Cs2PuO2Cl4 (C2/m): calculated and measured properties

Volume: calculated: r²SCAN+U 29.96 Å³/atom; SevenNet-0 (machine-learned potential) 32.01 Å³/atom; r²SCAN+rVV10 28.23 Å³/atom; DFT (PBEsol) 28.32 Å³/atom; PET-OMat-S (machine-learned potential) 32.64 Å³/atom | lab: 28.58 Å³/atom (100 K, diffraction)